Calculated properties

Calculations on a 2D form of tungsten diselenide with PET-OMat-S (machine-learned potential) (remark: without LO-TO splitting) yield an ω_max(Γ) of 300 cm-1.

With LDA (VWN), we obtain for CdZnSSe (Pmm2) (at 1 GPa) a computed Eg^dir of 0.808 eV. As measured, Cd0.5Zn0.5S0.5Se0.5 (wurtzite, P63mc) has a band gap of 2.45 eV (film, 300 K, optical transmission).

Calculations on CdBe3SSe3 (R3m, rhombohedral) with DFT (PBEsol) yield an average volume per atom of 18.8 Å3/atom.

Calculations on gallium antimonide with DFT-LDA (remark: doubtful: the gap is so narrow that the bands may be crossed or inverted) yield a computed energy gap of 0.13 eV. In the lab, GaSb (F-43m) shows a band gap of 0.68 eV (sphalerite, 298 K).

Calculations on a 2D form of MgSn2O3 with DFT-LDA yield a computed energy gap of 2.26 eV.

With rev-vdW-DF2, we obtain for Ge2SbGaTe5 (P3m1, trigonal) (biaxial ε∥ = +1.6%, (0001) plane) a computed energy gap of 0.00 eV.

With r2SCAN meta-GGA, we obtain for TiTaRu2 (P4/mmm, tetragonal) a lowest optical-branch frequency at the BZ center (negative for an imaginary mode) of 126.2 cm-1.

With r2SCAN meta-GGA, we obtain for Ta3VO10 (Pm, monoclinic) (ε_[100] = -2%, uniaxial) a cell parameter a of 3.818 Å, a lattice parameter b of 3.800 Å, a c of 12.78 Å, a volumetric mass density of 6.750 g/cm^3, a nearest-neighbor distance averaged over all atoms of 1.860 Å and a shortest center-to-vertex distance in the V coordination polyhedron of 1.610 Å.

With RPBE+SOC, we obtain for a 2D form of TaSnTe4 (+2% in-plane biaxial strain) (remark: doubtful) a density of electronic states g(E) within roughly 0.2 eV on either side of the Fermi level of 0.336 states/eV per atom.

With DFT (PBE), we obtain for lanthanum ferrite (Pm-3m, cubic) (pressure: 3 GPa) (remark: doubtful: it includes the strain energy of another functional's geometry) a ΔH relative to R-3c of 19.83 meV/atom.

With DFT-LDA, we obtain for rock-salt gallium nitride (Fm-3m, cubic) an average volume per atom of 9.3 Å3/atom. As measured, GaN (P63mc) has a volume of 11.52 Å³/atom (diffraction).

With DFT-LDA, we obtain for InGaAl4As6 (C222, orthorhombic) (ε_biax = +2.4% in the (001) plane, all other strains zero) an average electron effective mass of 0.05 m0.